formula, symmetry, system, functional, formation energy per atom [eV per atom], measured
orthorhombic LiCaF₃, "Pnma, orthorhombic", -, r2SCAN+rVV10, -3.83, -
AgRuO3, R-3c, -, PBE, -0.64, -
trigonal CaRhTeO₆, "P312, trigonal", -, r2SCAN, -1.61, -
trigonal TlYBeBr₇, "P3̄, trigonal", -, r2SCAN+rVV10, -1.36, -
tetragonal GdPd₅PtBi, "P4/mmm, tetragonal", -, r2SCAN, -0.52, -
RbCuF4, P4/mbm, -, r2SCAN, -2.20, -
hexagonal Mn₃BiSb₂, "P6₃/mmc, hexagonal", -, r2SCAN, -0.17, -
tetragonal Li₆UN₄, "P4̄2m, tetragonal", NSP calculation, PBE, -0.55, -
hexagonal B₃O₃N, "P6₃/m, hexagonal", -, PBE, -1.82, -
rhombohedral Cs₂TlNiF₆, "R3̄m, rhombohedral", -, r2SCAN+U, -2.50, -
cubic Rb₂YbZnF₆, "Fm3̄m, cubic", -, r2SCAN, -3.20, -
MnPd3O6, Cmmm, -, r2SCAN+U, -0.97, -
IrGa3, Pm-3n, -, PBE, -0.26, "IrGa3 (P42/mnm): formation enthalpy = -165 kJ/mol (298 K, direct synthesis calorimetry)"
cubic K₂URuO₆, "Fm3̄m, cubic", -, r2SCAN, -2.33, -
hexagonal RbFe₂Cl₆, "P6̄m2, hexagonal", -, r2SCAN+U, -1.37, -
orthorhombic LiCuO₂, "Cmcm, orthorhombic", -, r2SCAN+rVV10, -1.22, -